* Heusler VNi2Sn (#225): rMS-RPBEl net moment 0.50 μB per atom
* Co3NCl2I (Pm): hybrid DFT (HSE06) net moment 0.71 μB per atom
* tetragonal Sr2Cr2OSe2F2 (#139), under an applied pressure of 12 GPa: DFT-PBEsol net moment 0.37 μB per atom
* pyrophanite (MnTiO3): vdW-DF-cx net moment 0.00 μB per atom
* ScZrCoZn (P4mm): DFT (LDA) net moment 0.00 μB per atom
* rhombohedral Mg2Mn5STe6 (#160), lattice fixed to that of Mg2Zn5STe6: DFT (r2SCAN) net moment 1.79 μB per atom
* tetragonal LaCo2Ga2B (#123), +3.38% shear deformation between [100] and [001]: DFT (r2SCAN) net moment 0.30 μB per atom
* hexagonal Fe3PbGe2 (#187): DFT (r2SCAN) net moment 1.23 μB per atom
* CoNiCu4 (P4/mmm): BLYP net moment 0.26 μB per atom
* L21 MnPd2In: rVV10 net moment 1.05 μB per atom
* tetragonal MgSc3Co2 (#123): hybrid DFT (HSE06) net moment 0.19 μB per atom
* trigonal InMnGaF6 (#149), +1.5% isotropic strain within the (0001) plane: mTASK net moment 0.56 μB per atom
* cubic Fe3Ge (#225), +3% isotropic strain within the (110) plane: r2SCAN+rVV10 net moment 1.87 μB per atom [experimental value: unstrained Fe3Ge (Fm-3m): saturation moment per atom 1.323 μB (saturation magnetisation)]
* orthorhombic NiCuIn (#74), lattice fixed to that of NiAuIn: DFT (LDA) net moment 0.00 μB per atom
* orthorhombic Y2MnRe3Al4C2 (#69): AM05 net moment 0.11 μB per atom
* cubic Ba2IrZnO6 (#225), -2% isotropic strain within the (001) plane: DFT (r2SCAN) (remark: not the ground state) net moment 0.30 μB per atom